Simulation summary

tetragonal BrLuO4Y2 (P4/mmm) by hybrid DFT (HSE06) => cell volume per atom 17 Å³/atom
trigonal Eu2O2S (P-3m1) by DFT (r2SCAN) => cell volume per atom 18 Å³/atom
U2Ir3Zn14 (R-3m) by DFT-PBE => cell volume per atom 16 Å³/atom
rhombohedral Ga2SnTe3 (R3m) by r2SCAN+rVV10 => cell volume per atom 33 Å³/atom
triclinic Br3Cl3OP2 (P-1) by r2SCAN+D4 => cell volume per atom 29 Å³/atom
rhombohedral AlSiTe3 (R-3) by HSE06+D3 => cell volume per atom 27 Å³/atom
cubic NpO3Rb (Pm-3m) by DFT (r2SCAN) => cell volume per atom 16 Å³/atom
SrGe2Br4 (P-3m1) by r2SCAN+rVV10 => cell volume per atom 33 Å³/atom
RbCoO2 (Pbca) by r2SCAN+U => cell volume per atom 16 Å³/atom
Ba4Fe3O8 (I4/mmm) by r2SCAN+U => cell volume per atom 16 Å³/atom
B4 MgS by HSEsol => cell volume per atom 22 Å³/atom [experimental value: MgS (Fm-3m): volume 17.61 Å³/atom (diffraction)]
orthorhombic AgBiOS (Pcca) by r2SCAN+rVV10 => cell volume per atom 18 Å³/atom